Simulation summary

- AlGaHf (Imma, No. 74): r²SCAN volume per atom 16.7 Å3/atom
- wurtzite zinc oxide, (10-10) biaxial strain, ε = -1.5%: PBEsol volume per atom 11.6 Å3/atom [experiment: unstrained ZnO (P63mc): volume 11.90 Å³/atom (293 K, diffraction)]